MgSn3O4 in No. 99 was studied in rev-vdW-DF2, where its hole effective mass mh* harmonically averaged over directions equals 0.939 m_0. ZrSiC2 in No. 186 (+0.75% equibiaxial strain in (0001)) was studied in LDA, where its hole effective mass mh* harmonically averaged over directions equals 0.801 m_0. Within GLLB-SC, orthorhombic GeS in Pnma (+1% uniaxial strain along [001]) is found to have a CBM effective mass of 0.29 m_0. Within LDA, germanium(IV) selenide (GeSe2) in No. 164 is found to have an atomic volume of 21.4 Å^3/atom. Within PBE+D3, SiGe2N4 in No. 11 (+4.5% shear deformation between [001] and [010]) is found to have a theoretical Eg (direct) of 2.867 eV. LiCuB2C2 in No. 44 (-0.8% strain applied along the [001] axis) was studied in PBEsol, where its atomic volume equals 8.0 Å^3/atom. SnPtSe4 in No. 164 (+1.5% equibiaxial strain in (0001)) was studied in rVV10, where its electronic density of states near the Fermi level (within about 0.2 eV) equals 0.218 states/eV per atom, its E(ε) − E(0) equals 3.701 meV/atom and its average in-plane stress (tensile positive) equals 1.611 GPa. Within optB86b-vdW, In4Ga2P3As3 in No. 8 ((001) biaxial strain, ε∥ = -1.5%, ε⊥ = 0) is found to have a CBM effective mass of 0.04 m_0. HgGeN2 in No. 187 (keeping the HgSiN2 lattice) was studied in PBE+D3(BJ), where its ⟨vF⟩ equals 3.559 10⁵ m/s. CoPdSi2 in No. 4 (-3% equibiaxial strain in (001)) was studied in PBEsol, where its first-shell Pd bond distance (max.) equals 2.954 Å and its out-of-plane strain normal to (001) equals 4.847 %. In5GaN6 in Pmm2 (+3% biaxial strain in the (001) plane) was studied in MACE-MPA-0 (machine-learned potential), where its atomic volume equals 15.6 Å^3/atom. Sc2Ge2Se2S3 in No. 156 (-1% equibiaxial strain in (0001)) was studied in LDA, where its theoretical Eg (direct) equals 0.755 eV. HfSnS2Se2 in No. 156 (-2.25% strain applied along the [11-20] axis) was studied in GW (G0W0@PBE), where its theoretical Eg (direct) equals 2.006 eV. GdMn6Ge6 in No. 191 was studied in PBE+U, where its formation energy from the elements equals -0.29 eV atom⁻¹. Hf3Nb3Al6C10 in No. 164 was studied in PET-OMat-S (machine-learned potential), where its formation energy from the elements equals -0.47 eV atom⁻¹. Within PW91, MnCoPd3Pt3 in No. 25 (keeping the MnCoPd3Fe3 lattice) is found to have a net spin moment of 0.92 μ_B/atom. Within PBE, Tm3Co2Ni2C7 in No. 63 is found to have a lattice parameter along the a axis of 3.623 Å, a b-axis length of 18.17 Å and a lattice parameter c of 8.449 Å. VO in R-3m (+1% uniaxial strain along [0001]) was studied in PBE+U, where its net spin moment equals 0.00 μ_B/atom. Within PBEsol, Ti2Mo2VN5 in No. 107 is found to have an electronic density of states near the Fermi level (within about 0.2 eV) of 0.492 states/eV per atom. AgTaO3 in Cmcm was studied in PBE, where its formation energy from the elements equals -1.93 eV atom⁻¹. BaSr2Ti3O9 in No. 123 was studied in PET-OMat-S (machine-learned potential), where its atomic volume equals 12.5 Å^3/atom. A nanosheet of plumbous oxide (PbO) was studied in r2SCAN, where its lattice parameter along the a axis equals 4.721 Å, its b-axis length equals 5.653 Å, its mean nearest-neighbour (NN) spacing equals 2.223 Å and its height difference Δz between the highest and lowest atoms equals 2.717 Å. MoAsF in No. 160 (uniaxially strained by +2.25% along [1-100], zero transverse strain) was studied in PBE+D3(BJ) (remark: doubtful), where its CBM effective mass equals 0.99 m_0. WCrO6 in No. 6 was studied in PBE+D3(BJ), where its lowest zone-centre optic mode frequency (negative when imaginary) equals 49.85 cm⁻¹. Within PBEsol, perovskite potassium zinc trifluoride in No. 221 is found to have a Hill shear modulus of 37.81 GPa, a Hill-averaged Young's modulus of 98.47 GPa, a second-order elastic constant C11 of 141.4 GPa, a second-order elastic constant C12 of 53.80 GPa and a second-order elastic constant C44 of 34.28 GPa. In experiments on it, the shear modulus is 39.2 GPa (Voigt average of measured elastic constants), the C11 is 134.5 GPa, the C12 is 52.7 GPa and the C44 is 38.1 GPa. Within PBE, Pd3Ni4 in No. 166 (in the ferromagnetic phase) (remark: doubtful: it includes the strain energy of another functional's geometry) is found to have a formation energy from the elements of 0.08 eV atom⁻¹. Within PBE+D3(BJ), TaWSe4 in No. 187 is found to have a formation energy from the elements of -0.67 eV atom⁻¹. Within WC, HgBe5Te6 in Cm (remark: doubtful: it includes the strain energy of another functional's geometry) is found to have a formation energy from the elements of -0.31 eV atom⁻¹. RbCdSb in No. 129 was studied in optB88-vdW (remark: without LO-TO splitting), where its top zone-centre optical mode equals 135 cm⁻¹. Within PBE+rVV10L, chalcopyrite CGSe is found to have a theoretical Eg (direct) of 0.184 eV. In the lab, CuGaSe2 (I-42d) shows a band gap of 1.7 eV (chalcopyrite, direct). chalcopyrite BeSnP2 was studied in MACE-MPA-0 (machine-learned potential), where its atomic volume equals 20.0 Å^3/atom. Within TPSS, InAlPSb in No. 115 is found to have a formation energy from the elements of -0.18 eV atom⁻¹.